Computed values

## WMoO6 (P21/m), +3% biaxial strain in the (001) plane
PBE results
lattice parameter a: 6.908 Å
cell parameter along the b axis: 5.489 Å
c lattice constant: 6.517 Å
ρ_calc: 5.203 g/cm³
⟨d_NN⟩: 1.830 Å
shortest Mo–X distance (X in the first shell): 1.721 Å

## rutile (TiO2)
GW (G₀W₀@PBE) results
computed bandgap energy: 3.09 eV
experiment: band gap 3.1 eV (rutile, bulk)

## TaVN2 (P4/mmm, no. 123)
PBE results
DOS within ~0.2 eV of E_F: 0.584 states/eV per atom
mean Fermi velocity ⟨v_F⟩: 5.041 10⁵ m/s
spin polarization near the Fermi level: 31.22 %
maximum local spin moment: 1.425 Bohr magnetons

## Ag3AuI4 (P3m1, no. 156), (0001)-plane biaxial strain: -0.5%
PBE0@PBE results
computed bandgap energy: 2.57 eV

## WMoSi4 (Cmmm), +1.5% biaxial strain in the (100) plane
rSCAN results
DOS within ~0.2 eV of E_F: 0.071 states/eV per atom

## rock-salt HfN (Fm-3m)
PBEsol results
DOS within ~0.2 eV of E_F: 0.299 states/eV per atom
mean Fermi velocity ⟨v_F⟩: 11.08 10⁵ m/s
Hill shear modulus: 168.9 GPa
aggregate Young's modulus Y (VRH): 425.2 GPa
total energy with respect to the P63/mmc structure: -30.95 meV atom⁻¹
Hill-averaged Poisson ratio: 0.259
experiment: shear modulus 202 GPa (cubic), Young's modulus 530 GPa (fcc), Poisson's ratio 0.25 (cubic)

## Mn2Sb2Te5 (P-3m1), spins ferromagnetic
rev-vdW-DF2 results
heat of formation: -0.05 eV atom⁻¹

## InAlP2 (P-4m2, no. 115), (001)-plane biaxial strain: +0.5%
GLLB-SC results
computed bandgap energy: 2.69 eV
experiment: In0.5Al0.5P (zincblende random alloy, F-43m): smallest direct gap 2.6 eV (film, low-temperature optical absorption)

## TaWS4 (P-6m2, no. 187), (0001)-plane biaxial strain: +2%
PBE+D3(BJ) results
lattice parameter a: 3.292 Å
c lattice constant: 11.98 Å
ρ_calc: 7.281 g/cm³
⟨d_NN⟩: 2.451 Å
shortest W–X distance (X in the first shell): 2.437 Å
longest W bond length in the first coordination shell: 2.437 Å

## BaSrHfSnO6 (P42/mmc, no. 131)
PBEsol results
lattice parameter a: 5.803 Å
c lattice constant: 8.257 Å
ρ_calc: 7.383 g/cm³
⟨d_NN⟩: 2.224 Å
shortest Hf–X distance (X in the first shell): 2.051 Å
longest Hf bond length in the first coordination shell: 2.064 Å

## layered LiTiO2, in the unit cell of LiCrO2
PBEsol results
remark: doubtful
mean Fermi velocity ⟨v_F⟩: 3.970 10⁵ m/s

## CoCu3 (P-6m2)
rSCAN results
computed bandgap energy: 0.00 eV

## SrBr2 (P42/mnm, no. 136)
vdW-DF-C09 results
remark: without LO-TO splitting
ω_max(Γ): 168 cm⁻¹

## AgAlOSe (Pmm2, no. 25)
PBE+D3(BJ) results
longest Ag bond length in the first coordination shell: 2.906 Å

## demicheleite-(Cl) (BiSCl) (Pnma), +3% biaxial strain in the (001) plane, other dimensions held
PBE0@PBE results
computed E_g (direct): 3.191 eV
experiment: unstrained BiSCl (SbSI type, Pnma): band gap 1.89 eV

## PtCoB2 (I-4m2, no. 119), (001)-plane biaxial strain: +1%
CHGNet 0.3.0 (machine-learned potential) results
E_strained − E_unstrained: 0.751 meV atom⁻¹
mean in-plane normal stress in the tension-positive convention: 1.300 GPa